Task: estimate the GFN1-xTB (tight binding) result for B$_{4}$NP$_{3}$ (R3m).
Answer: bulk modulus 192 GPa

Q: What does rigid-ion Morse (force field) give for MgZnSnSiO6 (R3)?
A: The bulk modulus is 167 GPa.

Q: What does MACE-MPA-0 (machine-learned potential) give for As$_{3}$Ga$_{2}$In$_{4}$P$_{3}$ (Cm)?
A: The bulk modulus is 62 GPa.

Q: What does SevenNet-l3i5 (machine-learned potential) give for CuHf$_{2}$Pt (P4/mmm)?
A: The bulk modulus is 151 GPa.

Q: What does PBE give for In3GaSb4 (P-43m)?
A: The bulk modulus is 38 GPa.

Task: estimate the PBEsol result for AsGaIn$_{2}$N$_{2}$ (Imm2).
Answer: bulk modulus 107 GPa

Task: estimate the MACE-MPA-0 (machine-learned potential) result for NiPdRh$_{4}$S$_{8}$ (F$\bar{4}$3m).
Answer: bulk modulus 98 GPa

Measurements on GaSb (zincblende, F-43m) find a bulk modulus of 56 GPa.
Task: estimate the PBE result for wurtzite GaSb (P6$_{3}$mc).
Answer: bulk modulus 45 GPa

Q: What does MACE-MPA-0 (machine-learned potential) give for YZn$_{2}$ (Fd$\bar{3}$m) (using the HfZn$_{2}$ cell parameters)?
A: The bulk modulus is 161 GPa.

Task: estimate the PBE result for AlGaInSb$_{3}$ (P3m1).
Answer: bulk modulus 42 GPa

Task: estimate the GFN1-xTB (tight binding) result for Al3PAs2 (P63mc).
Answer: bulk modulus 68 GPa

In experiments on CTa (Fm-3m), the bulk modulus is 344 GPa (room-temperature experiment of Brown et al. 1966).
Q: What does PBEsol give for CTa (P6$_{3}$/mmc)?
A: The bulk modulus is 268 GPa.

Task: estimate the r2SCAN result for AsSc (Fm$\bar{3}$m) (using the ScP cell parameters).
Answer: bulk modulus 127 GPa

Task: estimate the PET-MAD-S 1.6 (machine-learned potential) result for Nb2Ta3 (I4/mmm).
Answer: bulk modulus 122 GPa

Q: What does revPBE give for CdLi$_{3}$ (Fm$\bar{3}$m)?
A: The bulk modulus is 21 GPa.

Q: What does MACE-MPA-0 (machine-learned potential) give for CuVO2S (P4/mmm)?
A: The bulk modulus is 112 GPa.